Computed values

PET-MAD-S 1.6 (machine-learned potential) run on ZnTiI6 in R-3 finished: volume = 34 Å³ per atom
r2SCAN meta-GGA run on TiNb2CN2 in P3m1, ε_[11-20] = -2.4%, uniaxial finished: volume = 10 Å³ per atom
DFT (PBEsol) run on Ga5P2As2Sb in I-4m2 finished: volume = 23 Å³ per atom
SevenNet-l3i5 (machine-learned potential) run on Al3Ni2 in R-3m, +2% biaxial strain in the (11-20) plane finished: volume = 14 Å³ per atom
DFT (PBE) run on TiMoN2 in P3m1, -2% (0001) biaxial strain finished: volume = 10 Å³ per atom
r2SCAN+D3(BJ)-ATM run on MgSnO2 in Imma, Imm2 ordering finished: volume = 16 Å³ per atom
DFT (PBEsol) run on BaCaTi2O6 in P4/mmm, ε_[110] = -0.5%, uniaxial finished: volume = 12 Å³ per atom
DFT (PBEsol) run on Mg3Sb2 in P-3m1 finished: volume = 26 Å³ per atom [experiment: volume = 26.18 Å³/atom (diffraction)]